| Formula | Symmetry | Case | Theory | Remark | Formation energy [eV/atom] | experimental value |
|---|---|---|---|---|---|---|
| Ti2Al3Pt3 | R-3m | 2 + 2 superlattice | DFT-r2SCAN | - | -0.8 | - |
| Al2SeSBrCl | Pm, No. 6 | 2:2 superlattice | TPSS | doubtful: it includes the strain energy of another functional's geometry | -1.2 | - |
| TaMoV2C2 | Pm, No. 6 | - | r2SCAN+rVV10 | - | -0.5 | - |
| MgCu2SnSe2S2 | P2, No. 3 | 1:1 superlattice | DFT-r2SCAN | - | -0.7 | - |
| ZrSeHBr | R3m, No. 160 | - | PET-OMAD-S+D3(BJ) (machine-learned potential) | - | -1.3 | - |
| Heusler Co2MnGa | - | - | DFT-r2SCAN | doubtful: it includes the strain energy of another functional's geometry | -0.3 | formation enthalpy = -120 kJ/mol (powder, 298 K, high-temperature direct synthesis calorimetry) |
| CdHgS2 | R3m, No. 160 | - | DFT-PBEsol | - | -0.4 | - |
| AuIn | P63/mmc, No. 194 | - | MS0 | - | -0.3 | AuIn (phase not stated): formation enthalpy = -10.8 kcal/mol, or -0.234 eV/atom (298.15 K) |
| TaNbS4 | P-3m1 | 2 + 2 superlattice | rVV10 | - | -1.2 | - |
| Ca2MoWO8 | I-4 | 1 + 1 superlattice | SCAN | doubtful: it includes the strain energy of another functional's geometry | -2.8 | - |
| CoCu2Al2 | Imm2, No. 44 | - | DFT-r2SCAN | - | -0.1 | - |
| MnCoN2 | P-4m2, No. 115 | 4:4 superlattice | optB86b-vdW | doubtful: it includes the strain energy of another functional's geometry | -0.3 | - |
| Ca4Pt4ZnCd | Pmmn, No. 59 | 2:2 superlattice | DFT-r2SCAN | - | -0.9 | - |
| CuAuSn | I4/mmm, No. 139 | - | DFT-PBEsol | - | -0.1 | - |
| B1 indium phosphide | - | - | DFT (LDA) | - | 0.0 | InP (F-43m): formation enthalpy = -75 kJ/mol (298 K, thermochemical tables) |
| LaFeAl3 | Pm-3m, No. 221 | - | N12 | - | -0.5 | - |